Simulation summary

Experiment gives unstrained InCuSe2 (I-42d) a highest zone-centre phonon of 212 cm⁻¹ (unpolarised far-infrared reflectivity). At the DFT-r2SCAN level, α-InCuSe2 (+0.8% (110) biaxial strain) (remark: without LO-TO splitting) shows a highest Γ-point phonon frequency of 208 1/cm.